First-principles data

crystal & space group & case & functional & result & experiment \\
\hline
MgHfO3 & R-3 & - & DD-RSH-CAM & theoretical smallest direct gap 8.423 eV & - \\
ZnCdGa4O8 & C2/m & +2.4% shear strain between [001] and [010] & r2SCAN+D3(BJ)-ATM & theoretical band gap 1.61 eV & - \\
zinc diarsenide & Pna2$_{1}$, No. 33 & - & HSE & volume 23.7 Å³/atom & ZnAs2 (P21/c): volume = 23.29 Å³/atom (diffraction) \\
Zr$_{2}$TiMoN$_{4}$ & I4/mmm, No. 139 & - & GGA-PBEsol & volume 10.7 Å³/atom & - \\